DFT results

## SiO2 (P21/c, #14)
optB86b-vdW results
electron effective mass: 0.58 m0
expt.: SiO2 (amorphous): electron mass 0.5 m_e (film, tunnelling effective mass, thermally grown thin oxide, Fowler-Nordheim tunnelling)

## BaSnScNbO6 (R3m, #160)
DFT-r2SCAN results
remark: doubtful
hole effective mass (harmonic mean over directions): 1.168 m0

## L10 NiFe (P4/mmm, #123)
DFT (LDA) results
magnetization M: 1.4 μB per atom
expt.: Fe0.5Ni0.5 (alloy, Fm-3m): saturation moment per atom 1.65 μB (magnetisation)

## Pb2Sn2MgCdS6 (C2, #5), on the lattice of Pb2Sn2MgCdSe6
DFT-HSE06 results
remark: doubtful: a control may not isolate what it is meant to, or may not be quite as described
calculated electronic band gap: 1.4 eV

## Pb2CdSnTe4 (Imm2)
DFT (LDA) results
remark: doubtful: it includes the strain energy of another functional's geometry
energy difference ΔE with respect to the P4mm arrangement having 29% dissimilar-atom pairs: -1.487 meV per atom

## Mn4CdGaC2 (P-6m2, #187)
DFT-r2SCAN results
density: 7.306 g/cc
mean nearest-neighbour distance: 2.186 angstrom
lattice parameter a: 2.929 angstrom
c lattice constant: 13.03 angstrom
mean distance d_avg of the 12 nearest atoms from the Cd site: 2.918 angstrom

## Cs2RbIrO6 (Fm-3m, #225)
DFT-r2SCAN results
electron effective mass: 1.26 m0

## CoIn2TiO6 (R3, #146), +1.5% biaxial strain in the (0001) plane
OFR2 results
magnetization M: 0.3 μB per atom

## PbCd3S3Se (R3m, #160), at 6 GPa
DFT-HSE06 results
cell volume per atom: 26 A^3/atom

## VCrPt6 (P4/mmm, #123), +1.5% biaxial strain in the (001) plane
DFT-r2SCAN results
magnetization M: 0.5 μB per atom

## AlAg2Cu5 (C2/m)
DFT-r2SCAN results
DOS near EF (about ±0.2 eV): 0.291 states/eV per atom

## Zr2TaC2 (C2/c, #15)
DFT-HSE06 results
remark: without LO-TO splitting
top zone-centre optical mode: 675 1/cm

## CsKTeF6 (P312, #149)
SevenNet-l3i5 (machine-learned potential) results
modulus of rigidity (Hill average): 6.82 GPa
E_Hill: 18.29 GPa
elastic constant C11: 36.48 GPa
elastic constant C12: 22.01 GPa
elastic constant C13: 14.01 GPa
elastic constant C33: 18.05 GPa

## AlIn2N2P (Imm2)
SevenNet-l3i5 (machine-learned potential) results
modulus of rigidity (Hill average): 36.85 GPa
E_Hill: 98.60 GPa
Poisson's ratio from the Hill-averaged bulk and shear moduli: 0.338
empirical-model Hv: 5.565 GPa
longitudinal wave velocity of the polycrystalline aggregate: 5.409 km s⁻¹
polycrystalline shear wave velocity: 2.678 km s⁻¹

## RuCo5Cu2 (Immm, #71), +4.5% shear strain between [001] and [100]
PBEsol+DMFT results
maximum long-time d-shell magnetic moment in the paramagnetic phase: 1.036 μ_B
instantaneous d-shell moment (maximum over sites): 1.689 μ_B
quasiparticle mass enhancement 1/Z: 2.553

## post-aragonite CaCO3 (Pmmn), at 8 GPa
rSCAN results
cell volume per atom: 10 A^3/atom
expt.: CaCO3 (R-3c) at ambient pressure: volume 12.25 Å³/atom (297 K, diffraction)